How well do first-principles methods describe NaHg2O2I (P6222)?

Volume: calculated: PBE 22.94 Å³/atom; r2SCAN+rVV10 21.16 Å³/atom; r2SCAN 21.8 Å³/atom | measured: 21.50 Å³/atom (diffraction)